First-principles data

formula	symmetry	case	functional	remark	result	measured
orthorhombic AlGa$_3$As$_4$	Pmm2, orthorhombic	-	GGA-PBE	-	electron effective mass 0.03 m_e	-
TaRu	P4/mmm	+2% biaxial strain in the (001) plane	MACE-MPA-0 (machine-learned potential)	-	volume 16.2 Å³/atom	unstrained TaRu (P4/mmm): volume = 15.79 Å³/atom (diffraction)
orthorhombic Zr	Ibam, orthorhombic	-	GGA-PBE	doubtful: it includes the strain energy of another functional's geometry	energy relative to the bcc structure -68.32 meV/atom	-
hexagonal InTe	P6$_3$/mmc, hexagonal	-	PBEsol+D3(BJ)	-	lowest optical phonon at the zone centre (negative if imaginary) 22.27 cm⁻¹	-